Calculated properties

Task: estimate the DD-PBE0 on HSE06 geometries result for titanium at an interstitial site (Ti$_{\mathrm{i}}$) in beta-Si$_3$N$_4$ [No. 176] (charge 0, spin 1, about Ci symmetry, nucleus: Si with 4 N at 1.72 to 1.76 Å, 2.8 Å from the atom with the most spin, mean of 2 alike) (remark: this charge is never the stable one).
Answer: Voronoi spin population of the atom 0.028 electrons

Task: estimate the DFT-PBEsol result for the band of the Sn-F stretch of F bonded to Sn (6 modes per cell) on fluorinated rutile SnO2(110), with 4.7 terminal F and 4.7 bridging F per nm² (1.3 nm² supercell).
Answer: d$_{avg}$ of the bonds involved in the stretching mode 1.910 angstrom

Q: What does optB88-vdW//r2SCAN+rVV10 give for the reaction [C4H10O3P]* + Ru(tmm)(CO)3 → [C4H10O3P]Ru(tmm)(CO)2* + CO (Ru(tmm)(CO)3 = tricarbonyl(trimethylenemethane)ruthenium) at a full inhibitor layer of butylphosphonic acid (bound by BuPO3H2 → PC4H10O3* + ½ H2; 5.4 per nm²) on clean copper (111) surface (1.48 nm² surface unit cell) (remark: not checked against measurements; from a constrained structure, not a true saddle)?
A: The transition-state energy relative to the separated reactants is 5.08 eV and the ΔE‡ (from the adsorbed state) is 5.58 eV.

Q: What does r2SCAN+rVV10 give for La-doped wurtzite Al$_{0.75}$Sc$_{0.25}$N with La on 16.7% of cation sites ((0001) film, -1% biaxial strain, Al$_{28}$Sc$_{12}$La$_8$N$_{48}$ SQS cell, homogeneous polarization switching via the h-BN-like structure)?
A: The cell volume per cation at the saddle point is 24.62 Å³, the axial ratio c/a of the saddle-point configuration is 1.539 and the computed band gap (at the transition state) is 1.98 eV.

Q: What does DFT-HSE06 give for monoclinic (P21/c) ZrO$_2$ with La on 12.5% and Si on 6.25% of cation sites and compensating vacancies on 3.12% of O sites (zero stress, one Zr$_{26}$La$_4$Si$_2$O$_{62}$ special quasirandom structure (SQS)) (remark: not checked against measurements)?
A: The computed band gap (counting any defect levels) is 5.20 eV.

Task: estimate the PBEsol + Boltzmann transport result for D022 Al$_3$Nb (D0_22 structure) (remark: the same calculation in r2SCAN missed its lab check).
Answer: electrical resistivity due to phonon scattering at 373 K, current along a 31.1 micro-ohm cm, electron-phonon resistivity at 373 K along [001] 23.5 micro-ohm cm and direction-averaged phonon-limited resistivity at 373 K 28.1 micro-ohm cm

Q: What does r2SCAN+rVV10 give for the reaction Si-O + HBr → Si-Br + H-O of one molecule with one Si-O bond in organosilicate glass (SiCOH) with CH2 as a quarter of its bridges (modelled as Si32C16O48H32) (at one 1.64 Å bond picked for a low transition state, with the attacked Si bonded to 3 O and 1 C, and the leaving O to 2 Si at an angle of 135° to the bond, with the molecule beside it, before it reacts) (remark: the glass is a bond-switching model)?
A: The QTAIM charge of the attacked Si center is 3.15 e, the net Bader charge on the departing O is -1.64 e, the Bader effective charge of the Br atom originating from the molecule is -0.20 e and the Bader charge on the transferred H atom is 0.21 e.

Task: estimate the r2SCAN ΔSCF result for the nearest metal to an H on metal at interstitial H (charge -1) in amorphous multicomponent oxide with In, Ga and Zn cations in a mole ratio of 4:2:3 (remark: not checked against measurements; a learned potential made the glass; without the cell's charged background, about 0.2 eV higher per unit of positive charge; some sites include a lasting rearrangement of the glass; most sites probably have a lower form).
Answer: average In 3d binding energy shift for 14 sites occupied by In, with respect to the In average in the defect-free film -0.08 eV, lowest In 3d binding energy shift among 14 In sites with respect to the In average in the defect-free film -0.42 eV, highest In 3d core-level shift among 14 In sites, relative to the mean In 3d binding energy of the defect-free film 0.23 eV, In 3d core-level shift (CLS) from the mean In 3d binding energy of the defect-free film, averaged over the 6 sites with 4 O and 1 H nearest neighbours -0.07 eV, In 3d core-level shift (CLS) from the mean In 3d binding energy of the defect-free film, averaged over the 8 sites with 5 O and 1 H nearest neighbours -0.08 eV and average Zn 2p binding energy shift for 7 sites occupied by Zn, with respect to the Zn average in the defect-free film -0.03 eV

Task: estimate the DD-r2SCAN result for the lithium-lithium pair (LiGa–LiGa) in monoclinic Ga$_2$O$_3$ (most stable configuration of each charge state) (remark: not checked against measurements).
Answer: relaxation volume of the defect with charge 0 7.1 Å³, biaxial strain coefficient of the formation energy, (001) plane, tensile strain positive, charge state q = 0 -289 meV/% and dE_f/dε (uniaxial stress ∥ [100], tensile ε > 0, q = 0) -212 meV/%

Task: estimate the rev-vdW-DF2 result for a (20$\bar{2}$1) slab of hexagonal vanadium silicide (VSi$_2$) [No. 180] (outer planes as cut: VSi2/V/Si2/Si at depths of 0.0/0.6/0.7/1.2 Å) (remark: not checked against measurements).
Answer: work function φ 4.64 eV
As measured, VSi2 (P6422) has a work function of 4.63 eV (photoemission in ultrahigh vacuum).

Task: estimate the PBEsol ΔSCF on r2SCAN+rVV10 geometries result for a Cl atom (in Cl3W; bonded to W, and to 3 Mo of the surface) of the adsorbed product of the step WCl4* → WCl3* + Cl* (earlier: WCl5 dissociates at its bond to Cl) on bare Mo(110) (coverage 0.89 per nm²) (remark: not checked against measurements; the product may have lower forms).
Answer: BE(Cl 2p3/2) + Φ(adsorbate-free surface) − BE(Cl 2p3/2, Cl bonded to H in HCl gas) -2.88 eV

Task: estimate the rev-vdW-DF2 result for NH adlayer on the Al/Rh-terminated RhAl(110) surface (1.01 nm² surface supercell).
Answer: WF at 1.0 per nm² 4.72 eV, average Bader charge per adsorbate at a coverage of 1.0 nm⁻² -1.31 e, WF at 4.0 per nm² 4.04 eV, average Bader charge per adsorbate at a coverage of 4.0 nm⁻² -1.33 e, WF at 5.9 per nm² 3.66 eV and average Bader charge per adsorbate at a coverage of 5.9 nm⁻² -1.33 e

Task: estimate the r2SCAN+rVV10 result for the band of the O-H stretch of hydrogen-bonded OH bonded to Si (one mode per cell) at the reacting site after the step O-H* + SiMe3(NMe2) → O-SiMe3* + HNMe2 on 4H-SiC(0001) with 1 ML of OH atop the surface Si atoms (1.0 nm² supercell) (remark: an idealized termination; the product may have lower forms).
Answer: ν̃_harm 3739 cm⁻¹ and harmonic frequency of the deuterated isotopologue (D replacing H) 2721 cm⁻¹

Q: What does RPBE//PBE0-D3(BJ) give for the gas-phase reaction Ru3F15 → 3 RuF5 (remark: not checked against measurements; a ground state's spin is unsure)?
A: The dissociation enthalpy ΔH$_{diss}$ at 298 K is 174.9 kJ/mol.

Task: estimate the DFT-r2SCAN result for the Σ7 (321) symmetric tilt boundary about [$\bar{1}$11] in CsCl-type NiAl with chlorine in place of aluminum (3.26 solutes per nm² of boundary) (remark: the solute changed the boundary's structure).
Answer: minimum Cl-Ni distance 2.27 angstrom, minimum Cl-Al distance 2.42 angstrom, q$_{Bader}$(Cl solute) -0.75 e and solute-induced expansion normal to the boundary (relative to the clean boundary) 0.36 angstrom

Task: estimate the r2SCAN+rVV10 result for one Fe atom on free-standing monolayer GaSe with one Se vacancy in the upper face (remark: this method missed its lab check).
Answer: E$_b$ at the lowest-energy site, relative to the free atom (positive = bound) 4.53 eV, ΔE$_{TS}$ for atom permeation, referenced to the gas-phase atom -1.90 eV, energy relative to bulk Fe at its deepest site 0.35 eV, energy change on moving one Fe atom from the bulk to the transition state for crossing the sheet 2.99 eV, ΔE at the most stable site, relative to an adatom on the defect-free sheet -3.80 eV and energy at the through-sheet saddle point with respect to an adatom on the defect-free sheet -1.17 eV